DFT results

- Cu6InSb [P-6m2]: OFR2 near-Fermi-level density of states (DOS, window half-width ≈ 0.2 eV) 0.308 states/eV per atom
- PtScZn [I4mm]: PET-OMat-S (machine-learned potential) cell volume per atom 17.0 Å^3/atom
- Ge2SiC [P3m1]: GGA-PBEsol (remark: without LO-TO splitting) highest optical phonon frequency at Γ 725 cm^-1
- AgNi2Co3 [P4/mmm]: LDA total magnetic moment per atom 1.05 μB/atom
- CuFSbSr [P4/nmm]: LDA near-Fermi-level density of states (DOS, window half-width ≈ 0.2 eV) 0.265 states/eV per atom
- GeNTi2 [R-3m]: r²SCAN lowest ω_opt(Γ) (< 0 if imaginary) 121.4 cm^-1
- ordered Ga0.4Al0.6N [Imm2], at a pressure of 20 GPa: GGA-PBEsol cell volume per atom 9.9 Å^3/atom
- PdPt3 [Pm-3m], lattice parameters set to Pt3Ag values: GGA-PBEsol lowest ω_opt(Γ) (< 0 if imaginary) 118.9 cm^-1, e-ph coupling constant 0.467, 300 K electron mean free path 5.643 nm
- alpha-P2Zn, +1% (001) biaxial strain: PET-OMat-S (machine-learned potential) cell volume per atom 20.5 Å^3/atom; vs measured: unstrained P2Zn (P43212): volume = 19.82 Å³/atom (diffraction)
- Au5Ba2S6Y [C2/m]: PET-MAD-S 1.6 (machine-learned potential) cell volume per atom 23.4 Å^3/atom
- RuNi2Ge4 [R-3m]: MACE-MPA-0 (machine-learned potential) isotropic shear modulus μ (Hill approximation) 37.35 GPa, VRH Young's modulus 102.1 GPa, C11 147.3 GPa, C12 116.2 GPa, C13 96.90 GPa, C33 248.4 GPa
- Cr3Si-type Nb3Sb: HSE06 (remark: doubtful: it includes the strain energy of another functional's geometry) formation energy from the elements -0.45 eV per atom
- MoFe2GaN [P4/mmm]: SevenNet-l3i5 (machine-learned potential) lowest ω_opt(Γ) (< 0 if imaginary) -127.9 cm^-1
- ordered RuGa0.5Al0.5 [P4/mmm]: MACE-MPA-0 (machine-learned potential) (remark: without LO-TO splitting) highest optical phonon frequency at Γ 294 cm^-1
- CaMg2Ni2 [I4/mmm]: MACE-MPA-0 (machine-learned potential) lowest ω_opt(Γ) (< 0 if imaginary) 111.6 cm^-1
- Ni2AuCu [Cmmm]: HSE06 calculated E_gap 0.00 eV
- Ga2PdPtTi2 [P-6m2]: r²SCAN (remark: without LO-TO splitting) highest optical phonon frequency at Γ 293 cm^-1
- ZrSnSe2Te2 [Pm]: BEEF-vdW cell volume per atom 32.6 Å^3/atom
- W3Mn [Cmmm]: HSE06 near-Fermi-level density of states (DOS, window half-width ≈ 0.2 eV) 0.403 states/eV per atom, spin polarization ratio near the Fermi energy 36.05 %, maximum local spin moment 3.961 μB
- Fe2Ge2La [I4/mmm], -0.8% [100] uniaxial strain: HSE06 calculated E_gap 0.00 eV; vs measured: unstrained Fe2Ge2La (I4/mmm): band gap = 0 eV (a metal, no gap)
- Ruddlesden-Popper Fe2O6Sr3, under +3% shear between [001] and [110]: rigid-ion Morse (force field) (remark: not the ground state) lowest ω_opt(Γ) (< 0 if imaginary) 72.55 cm^-1
- AuGeSr2 [Amm2]: GGA-PBEsol polycrystalline Poisson's ratio ν (Hill average) 0.301, v_L (polycrystal) 3.213 km s⁻¹, speed of sound (shear waves, polycrystal) 1.714 km s⁻¹, elastic Debye temperature θ_D 186.1 K
- ordered Na0.5Li0.5O [P-6m2]: HISS C44 -16.96 GPa
- TiMo2SiC4 [P3m1]: SevenNet-0 (machine-learned potential) (remark: doubtful: it relaxed to a cell whose proportions differ from the given one's by over 8%) C44 8.89 GPa, polycrystalline Poisson's ratio ν (Hill average) 0.445, v_L (polycrystal) 6.826 km s⁻¹, speed of sound (shear waves, polycrystal) 2.146 km s⁻¹, elastic Debye temperature θ_D 315.2 K
- anti-rutile NTi2: r2SCAN+SOC cell volume per atom 12.3 Å^3/atom; vs measured: volume = 12.37 Å³/atom (diffraction)
- NiAs-type CrSe [P63/mmc]: BEEF-vdW (remark: not the ground state) lowest ω_opt(Γ) (< 0 if imaginary) 118.4 cm^-1
- AuInO6Sc2 [P-1]: MACE-MPA-0 (machine-learned potential) incompressibility 130 GPa
- BiNb2O8Sb [P-1]: HSE06 (remark: doubtful: it includes the strain energy of another functional's geometry) formation energy referenced to the P-1 phases of BiNbO4 and SbNbO4 -6.072 meV/atom
- Ag2CaLa [Immm]: PET-OMAD-S (machine-learned potential) cell volume per atom 25.8 Å^3/atom
- Cd5Sr [P6/mmm]: GGA-PBEsol (remark: without LO-TO splitting) highest optical phonon frequency at Γ 135 cm^-1
- ordered Zn0.25Cd0.75S0.25Se0.5Te0.25 [Cm], +2% [010] uniaxial strain: GGA-PBEsol energy relative to the unstrained structure 1.592 meV/atom, uniaxial stress (tension positive) 0.941 GPa
- CdSnBr6 [R-3]: SevenNet-l3i5 (machine-learned potential) C44 10.04 GPa, polycrystalline Poisson's ratio ν (Hill average) 0.298, v_L (polycrystal) 2.462 km s⁻¹, speed of sound (shear waves, polycrystal) 1.322 km s⁻¹, elastic Debye temperature θ_D 139.2 K